formula	space group	measured	functional	volume per atom [Å³/atom]
TiO<sub>2</sub>	Pnma, No. 62	TiO2 (P42/mnm): volume = 10.41 Å³/atom (diffraction)	revPBE	17.1
ordered Sn<sub>0.5</sub>Si<sub>0.5</sub>O<sub>2</sub>	Cmmm, No. 65	-	DFT (LDA)	9.7